First-principles data

With hybrid DFT (HSE06), we obtain for Cs2TiF5 (space group Pmmm) a theoretical band gap E_g of 3.27 eV.

Calculations on Pd7Au3Zn2 (space group Fmmm) with DFT (r2SCAN) yield a theoretical band gap E_g of 0.00 eV.

With hybrid DFT (HSE06), we obtain for rhombohedral MgSn4Te5 (space group R-3m, rhombohedral) a theoretical band gap E_g of 0.21 eV.

Calculations on Na2CuSnSe4 (space group I-4) with hybrid DFT (HSE06) yield a theoretical band gap E_g of 0.96 eV.

With hybrid DFT (HSE06), we obtain for triclinic C14H9F3N4O (space group P-1, triclinic) a theoretical band gap E_g of 3.36 eV.

Calculations on PbCoPuO6 (space group P-31c) with hybrid DFT (HSE06) yield a theoretical band gap E_g of 2.31 eV.

With r²SCAN+rVV10, we obtain for Nb2PtSe4S2 (space group C2/m) a theoretical band gap E_g of 0.00 eV.

With hybrid DFT (HSE06), we obtain for rhombohedral Co3TeO8 (space group R-3m, rhombohedral) a theoretical band gap E_g of 1.78 eV.

With DFT (r2SCAN), we obtain for cubic Rh2CrIn (space group Fm-3m, cubic) a theoretical band gap E_g of 0.00 eV.

With hybrid DFT (HSE06), we obtain for monoclinic Rb3SiS3 (space group C2/m, monoclinic) a theoretical band gap E_g of 3.72 eV.

With hybrid DFT (HSE06), we obtain for NbSeS (space group P-3m1) a theoretical band gap E_g of 0.00 eV.

Calculations on monoclinic CaB2S4 (space group P21/c, monoclinic) with hybrid DFT (HSE06) yield a theoretical band gap E_g of 3.88 eV.

With hybrid DFT (HSE06), we obtain for orthorhombic AgCuScSe3 (space group Cmcm, orthorhombic) a theoretical band gap E_g of 0.00 eV.

Calculations on monoclinic KAg4F7 (space group Cm, monoclinic) with hybrid DFT (HSE06) yield a theoretical band gap E_g of 2.09 eV.

With hybrid DFT (HSE06), we obtain for monoclinic Mn5TiO12 (space group C2/m, monoclinic) a theoretical band gap E_g of 3.22 eV.

In the lab, BaOsO3 (Pm-3m) shows a band gap of 0 eV (a metal, no gap). Calculations on cubic BaOsO3 (space group Pm-3m, cubic) with hybrid DFT (HSE06) yield a theoretical band gap E_g of 0.00 eV.

Calculations on monoclinic Rb3K2NpO6 (space group C2/m, monoclinic) with hybrid DFT (HSE06) yield a theoretical band gap E_g of 3.34 eV.

Calculations on C15H15F3O (space group P21) with hybrid DFT (HSE06) yield a theoretical band gap E_g of 4.64 eV.

Calculations on triclinic C13H19BO3 (space group P-1, triclinic) with hybrid DFT (HSE06) yield a theoretical band gap E_g of 5.01 eV.

Calculations on orthorhombic Sc2CoNiGa4 (space group Amm2, orthorhombic) with DFT (r2SCAN) yield a theoretical band gap E_g of 0.00 eV.

With DFT (r2SCAN), we obtain for Y5Ru (space group C2/m) a theoretical band gap E_g of 0.00 eV.

With hybrid DFT (HSE06), we obtain for monoclinic CsRbZrO3 (space group C2/c, monoclinic) a theoretical band gap E_g of 4.94 eV.

Calculations on triclinic Co4Si (space group P-1, triclinic) with hybrid DFT (HSE06) yield a theoretical band gap E_g of 0.00 eV.

Calculations on monoclinic Na6ZnGe2 (space group C2/m, monoclinic) with DFT (r2SCAN) yield a theoretical band gap E_g of 0.00 eV.

Calculations on triclinic CsHg2VBr8 (space group P-1, triclinic) with r²SCAN+rVV10 yield a theoretical band gap E_g of 0.92 eV.

Calculations on Rb2Th2Se5 (space group Cmce) with r²SCAN+rVV10 yield a theoretical band gap E_g of 1.15 eV.

Experiment gives SiO2 (quartz, P3121) a band gap of 9.0 eV (approximate). With GW (G0W0 from r²SCAN), we obtain for high quartz (silica) a theoretical band gap E_g of 9.49 eV.

With hybrid DFT (HSE06), we obtain for K2PmTbO4 (space group P2/m) (remark: 4f levels left out) a theoretical band gap E_g of 5.28 eV.

Calculations on triclinic Ca3AgC (space group P-1, triclinic) with hybrid DFT (HSE06) yield a theoretical band gap E_g of 0.00 eV.

With hybrid DFT (HSE06), we obtain for trigonal CaMnTe2 (space group P-3m1, trigonal) a theoretical band gap E_g of 1.87 eV.

Calculations on tetragonal ZrAu4 (space group I4/m, tetragonal) with hybrid DFT (HSE06) yield a theoretical band gap E_g of 0.00 eV.

With r²SCAN+rVV10, we obtain for monoclinic AgSn2SbTe4 (space group P2/m, monoclinic) a theoretical band gap E_g of 0.00 eV.